Calculated properties

r²SCAN+rVV10 gives monoclinic C₈H₁₂MgN₂O₈ in P2₁/c, monoclinic a gap slope with pressure of -11.4 meV/GPa, a theoretical gap slope with log volume of 0.34 eV, a theoretical least direct gap slope with log volume of 0.70 eV and a hydrostatic bulk modulus of 29.5 GPa.
r²SCAN+rVV10 gives BaCu2GeSe4 in P3121 a gap slope with pressure of 74.3 meV/GPa, a theoretical gap slope with log volume of -3.98 eV, a theoretical least direct gap slope with log volume of -3.90 eV and a hydrostatic bulk modulus of 53.5 GPa.
r²SCAN+rVV10 predicts that CuHgSBr in Pmma has a gap slope with pressure of 81.3 meV/GPa, a theoretical gap slope with log volume of -3.81 eV, a theoretical least direct gap slope with log volume of -3.94 eV and a hydrostatic bulk modulus of 46.8 GPa.
r²SCAN+U predicts that Ba3MgW2O9 in C2 has a gap slope with pressure of -24.4 meV/GPa, a theoretical gap slope with log volume of 3.44 eV, a theoretical least direct gap slope with log volume of 3.22 eV, a log moment slope with log volume of 0.49 and a hydrostatic bulk modulus of 141 GPa.
As measured, Li2CO3 (C2/c) has a bulk modulus of 31.5 GPa (powder, high-pressure neutron diffraction). r2SCAN predicts that zabuyelite (Li₂CO₃) has a gap slope with pressure of -9.0 meV/GPa, a theoretical gap slope with log volume of 0.45 eV, a theoretical least direct gap slope with log volume of 1.00 eV and a hydrostatic bulk modulus of 50.1 GPa.
r2SCAN gives orthorhombic CaYCuTe₂S in Cmcm, orthorhombic a gap slope with pressure of -53.4 meV/GPa, a theoretical gap slope with log volume of 2.79 eV, a theoretical least direct gap slope with log volume of 1.87 eV and a hydrostatic bulk modulus of 52.4 GPa.
r²SCAN+rVV10 gives monoclinic Ba₃Se₂S in C2/c, monoclinic a gap slope with pressure of -37.6 meV/GPa, a theoretical gap slope with log volume of 1.60 eV, a theoretical least direct gap slope with log volume of 2.04 eV and a hydrostatic bulk modulus of 42.4 GPa.
r²SCAN+rVV10 predicts that monoclinic Rb₃Zr₂P₅S₁₈ in Cc, monoclinic has a gap slope with pressure of 8.3 meV/GPa, a theoretical gap slope with log volume of -0.12 eV, a theoretical least direct gap slope with log volume of 0.09 eV and a hydrostatic bulk modulus of 15.0 GPa.
r2SCAN gives Mg(HSO4)2 in P21/c a gap slope with pressure of 102 meV/GPa, a theoretical gap slope with log volume of -3.33 eV, a theoretical least direct gap slope with log volume of -3.33 eV and a hydrostatic bulk modulus of 32.5 GPa.
r2SCAN predicts that RbKPbO3 in C2/c has a gap slope with pressure of 39.7 meV/GPa, a theoretical gap slope with log volume of -1.41 eV, a theoretical least direct gap slope with log volume of -1.43 eV and a hydrostatic bulk modulus of 35.5 GPa.
r2SCAN predicts that NaInCr2O8·2H2O in C2/m has a gap slope with pressure of 0.3 meV/GPa, a theoretical gap slope with log volume of -0.01 eV, a theoretical least direct gap slope with log volume of -0.01 eV and a hydrostatic bulk modulus of 40.1 GPa.
r2SCAN predicts that CaLaAl3O7 in P21 has a gap slope with pressure of 21.4 meV/GPa, a theoretical gap slope with log volume of -2.54 eV, a theoretical least direct gap slope with log volume of -2.43 eV and a hydrostatic bulk modulus of 119 GPa.
r²SCAN+U gives orthorhombic MgFeScO₄ in Imma, orthorhombic a gap slope with pressure of 7.3 meV/GPa, a theoretical gap slope with log volume of -1.27 eV, a theoretical least direct gap slope with log volume of -1.27 eV, a log moment slope with log volume of 0.04 and a hydrostatic bulk modulus of 173 GPa.
r²SCAN+rVV10 predicts that triclinic ZnIn₃AsTe₄ in P1, triclinic has a gap slope with pressure of 49.9 meV/GPa, a theoretical gap slope with log volume of -1.75 eV, a theoretical least direct gap slope with log volume of -1.75 eV and a hydrostatic bulk modulus of 35.0 GPa.
r²SCAN+rVV10 gives triclinic C₈H₉NO₉Zn in P1̄, triclinic a gap slope with pressure of -34.5 meV/GPa, a theoretical gap slope with log volume of 0.92 eV, a theoretical least direct gap slope with log volume of 1.35 eV and a hydrostatic bulk modulus of 26.6 GPa.
r2SCAN predicts that tetragonal CaMg₁₄ZnO₁₆ in P4/mmm, tetragonal has a gap slope with pressure of 43.3 meV/GPa, a theoretical gap slope with log volume of -7.03 eV and a hydrostatic bulk modulus of 162 GPa.
r²SCAN+rVV10 gives orthorhombic Ba₅Ge₂Te₂ in Cmce, orthorhombic a gap slope with pressure of -32.8 meV/GPa, a theoretical gap slope with log volume of 1.05 eV, a theoretical least direct gap slope with log volume of 1.07 eV and a hydrostatic bulk modulus of 32.0 GPa.
r2SCAN predicts that monoclinic Pr(HF)(BF₄)₂F in P2₁/m, monoclinic (remark: 4f levels left out) has a gap slope with pressure of 111 meV/GPa, a theoretical gap slope with log volume of -4.62 eV, a theoretical least direct gap slope with log volume of -4.62 eV and a hydrostatic bulk modulus of 41.6 GPa.
r2SCAN gives KGa(SeO3)2 in Pnma a gap slope with pressure of 25.0 meV/GPa, a theoretical gap slope with log volume of -0.97 eV, a theoretical least direct gap slope with log volume of -0.97 eV and a hydrostatic bulk modulus of 38.7 GPa.
r2SCAN predicts that Cu2CoSiS4 in I-42m has a gap slope with pressure of -15.2 meV/GPa, a theoretical gap slope with log volume of 1.35 eV, a theoretical least direct gap slope with log volume of 0.40 eV, a log moment slope with log volume of 0.21 and a hydrostatic bulk modulus of 88.5 GPa.
r2SCAN predicts that Nd2MgIrO6 in P21/c (remark: 4f levels left out; 4f moments left out) has a gap slope with pressure of -4.7 meV/GPa, a theoretical gap slope with log volume of 0.82 eV, a theoretical least direct gap slope with log volume of 0.94 eV, a log moment slope with log volume of 0.39 and a hydrostatic bulk modulus of 173 GPa.
r²SCAN+U gives orthorhombic BaLa₂NiO₅ in Immm, orthorhombic a gap slope with pressure of -35.8 meV/GPa, a theoretical gap slope with log volume of 4.34 eV, a theoretical least direct gap slope with log volume of 3.82 eV, a log moment slope with log volume of 0.04 and a hydrostatic bulk modulus of 121 GPa.
r²SCAN+rVV10 predicts that Sr5Te4Se in I4/mmm has a gap slope with pressure of -67.9 meV/GPa, a theoretical gap slope with log volume of 2.57 eV, a theoretical least direct gap slope with log volume of 2.48 eV and a hydrostatic bulk modulus of 37.9 GPa.
r²SCAN+rVV10 gives monoclinic Ga₂Te₅ in Cc, monoclinic a gap slope with pressure of -39.6 meV/GPa, a theoretical gap slope with log volume of 0.74 eV and a hydrostatic bulk modulus of 18.6 GPa.
r2SCAN gives rhombohedral Mg₉Si₅ in R3̄c, rhombohedral a gap slope with pressure of -9.9 meV/GPa, a theoretical gap slope with log volume of 0.62 eV, a theoretical least direct gap slope with log volume of 0.58 eV and a hydrostatic bulk modulus of 62.2 GPa.
r2SCAN predicts that Na2Ba6Nb2O9(PO4)2 in P-3m1 has a gap slope with pressure of 17.0 meV/GPa, a theoretical gap slope with log volume of -1.52 eV, a theoretical least direct gap slope with log volume of -1.52 eV and a hydrostatic bulk modulus of 89.1 GPa.
r2SCAN gives LiHF2 in R-3m a gap slope with pressure of 93.9 meV/GPa, a theoretical gap slope with log volume of -4.62 eV, a theoretical least direct gap slope with log volume of -5.62 eV and a hydrostatic bulk modulus of 49.2 GPa.
r²SCAN+U gives NdCrO3 in Pnma (remark: 4f levels left out; 4f moments left out) a gap slope with pressure of 6.2 meV/GPa, a theoretical gap slope with log volume of -1.19 eV, a log moment slope with log volume of 0.25 and a hydrostatic bulk modulus of 192 GPa.
When PbTe (Fm-3m) is measured, the pressure slope of the gap is -70 meV/GPa. When PbTe (rock-salt, Fm-3m) is measured, the bulk modulus is 41 GPa. r²SCAN+rVV10 predicts that hexagonal PbTe in P6₃/mmc, hexagonal has a gap slope with pressure of -117 meV/GPa, a theoretical gap slope with log volume of 4.89 eV, a theoretical least direct gap slope with log volume of 2.78 eV and a hydrostatic bulk modulus of 41.8 GPa.
r2SCAN predicts that hexagonal CeAuSn in P6₃mc, hexagonal has a gap slope with pressure of 2.4 meV/GPa, a theoretical gap slope with log volume of -0.18 eV, a theoretical least direct gap slope with log volume of -0.18 eV, a log moment slope with log volume of -0.02 and a hydrostatic bulk modulus of 73.5 GPa.
r²SCAN+U predicts that rhombohedral CoSc₂SnO₆ in R3, rhombohedral has a gap slope with pressure of 8.1 meV/GPa, a theoretical gap slope with log volume of -1.45 eV, a theoretical least direct gap slope with log volume of -1.27 eV, a log moment slope with log volume of 0.01 and a hydrostatic bulk modulus of 179 GPa.
r²SCAN+rVV10 predicts that triclinic C₁₃H₁₅NO₂ in P1̄, triclinic has a gap slope with pressure of -103 meV/GPa, a theoretical gap slope with log volume of 1.30 eV, a theoretical least direct gap slope with log volume of 1.28 eV and a hydrostatic bulk modulus of 12.6 GPa.